Simulation summary

bcc zirconium / DFT-LDA / electronic density of states near the Fermi level (within about 0.2 eV): 1.542 states/eV per atom / mean Fermi velocity ⟨vF⟩: 4.484 10⁵ m/s
SnKSb (P63mc, no. 186) / DFT (PBEsol) / lowest ω_opt(Γ) (< 0 if imaginary): 29.09 cm^-1
LiBiSCl2 (Cmcm) / DFT-LDA / cell volume per atom: 20.6 Å^3/atom
hexagonal La2O3 (P-3m1), -3% biaxial strain in the (11-20) plane / DFT (PBEsol) / strain energy: 14.76 meV per atom / average of the two in-plane principal stresses (tension taken as positive): -4.909 GPa
PdLi2P2O7 (Imma, no. 74), +1.5% strain applied along the [100] axis / PET-OMAD-S (machine-learned potential) / cell volume per atom: 12.6 Å^3/atom; vs measured: unstrained PdLi2P2O7 (Imma): volume = 11.42 Å³/atom (diffraction)
Fe3Mn (C2/m, no. 12), +1.5% strain applied along the [100] axis / MACE-MPA-0 (machine-learned potential) / cell volume per atom: 10.9 Å^3/atom
K2AgSb (Cmcm) / DFT (PBE) / unit cell dimension a: 10.58 Å / b lattice parameter: 8.336 Å / c-axis lattice parameter: 6.360 Å / mass per unit volume: 3.644 g/cm³ / average nearest-neighbor distance: 3.158 Å
CrTa2C3 (Immm, no. 71), biaxially strained by -2% in the (001) plane / DFT (PBE) / net magnetization: 0.37 μB/atom